Simulation summary

YFe₃Al₂ in P6/mmm, No. 191 by r²SCAN => G 66 GPa, Young's modulus (Y) 165 GPa
V3Mn3Fe4Si2C2 in F-43m by r²SCAN => G 111 GPa, Young's modulus (Y) 274 GPa
SrB2O3(OH)2 in Cm by r2SCAN+rVV10 => G 52 GPa, Young's modulus (Y) 133 GPa
Sc₂Co₂In in P4/mbm, No. 127 by r²SCAN => G 44 GPa, Young's modulus (Y) 113 GPa
NaMnAlO₃ in R3m, No. 160 by r2SCAN+U => G 68 GPa, Young's modulus (Y) 173 GPa
CrSiTe3 in R-3 by r2SCAN+rVV10 => G 19 GPa, Young's modulus (Y) 48 GPa
FeIn₂Ga₂O₆N in P6₃mc, No. 186 by r2SCAN+U => G 75 GPa, Young's modulus (Y) 200 GPa
AgSbSe in Pnma, No. 62 by r2SCAN+rVV10 => G 8 GPa, Young's modulus (Y) 24 GPa
Ti₅Ni₈Ga₃ in Pm3̄m, No. 221 by GGA-PBEsol => G 48 GPa, Young's modulus (Y) 133 GPa
TiSnF6 in R-3 by r2SCAN+U => G 9 GPa, Young's modulus (Y) 21 GPa
CeMnFeB₆ in Imm2, No. 44 by r²SCAN => G 192.9 GPa, Young's modulus (Y) 441 GPa
CuOs₃O₈ in Cmmm, No. 65 by r2SCAN+U => G 85.2 GPa, Young's modulus (Y) 228 GPa
YThAu₂InSn in P4̄m2, No. 115 by r²SCAN => G 41 GPa, Young's modulus (Y) 106 GPa
Y₂ScFe₆Os₃B₆ in R3̄m, No. 166 by r²SCAN => G 109 GPa, Young's modulus (Y) 267 GPa
chalcopyrite LiAlTe₂ by r2SCAN+rVV10 => G 14 GPa, Young's modulus (Y) 37 GPa
Ca2MnRuO6 in P21/c by r²SCAN => G 89 GPa, Young's modulus (Y) 228 GPa
TaRu₃ in Pm3̄m, No. 221 by r²SCAN => G 137 GPa, Young's modulus (Y) 358 GPa
YVO₃ in P6₃mc, No. 186 by r2SCAN+U => G 67 GPa, Young's modulus (Y) 178 GPa
Ti3Fe4Ge in P4/mmm by r²SCAN => G 137 GPa, Young's modulus (Y) 339 GPa
ordered Ag₃AuTe₁.₅S₀.₅ in C2, No. 5 by r2SCAN+rVV10 => G 11 GPa, Young's modulus (Y) 31 GPa
In₄Bi₃Sb in P4̄3m, No. 215 by r2SCAN+rVV10 => G 18 GPa, Young's modulus (Y) 47 GPa
YCoSi2 in Immm by r²SCAN => G 78 GPa, Young's modulus (Y) 195 GPa
Sb₂B₄O₅F₈ in P1, No. 1 by r2SCAN+rVV10 => G 13 GPa, Young's modulus (Y) 33 GPa
epsilon-NbN in P63/mmc by r²SCAN => G 76 GPa [expt.: NbN (hexagonal epsilon, P63/mmc): shear modulus = 201 GPa (ceramic, 300 K, ultrasonic measurements)]
Ti6MnAs in Pm-3 by r²SCAN => G 48 GPa, Young's modulus (Y) 126 GPa
K₂NiO₃ in C2/c, No. 15 by r²SCAN => G 25 GPa, Young's modulus (Y) 65 GPa
TiV₃B₈ in P6/mmm, No. 191 by r²SCAN => G 259 GPa, Young's modulus (Y) 598 GPa
Mg₃Hf₂Ta₂O₂N₆H₂ in R3̄m, No. 166 by GGA-PBEsol => G 94.5 GPa, Young's modulus (Y) 225 GPa
ZnMnSe₂ in Pmn2₁, No. 31 by r2SCAN+rVV10 => G 20 GPa, Young's modulus (Y) 55 GPa
Ni2Al6O11 in P1 by r2SCAN+U => G 119.6 GPa, Young's modulus (Y) 303 GPa
Be₂V(PO₄)₂ in P3̄c1, No. 165 by r2SCAN+U => G 77 GPa, Young's modulus (Y) 195 GPa
Ti5Co8Rh2In5 in I4/m by r²SCAN => G 84 GPa, Young's modulus (Y) 214 GPa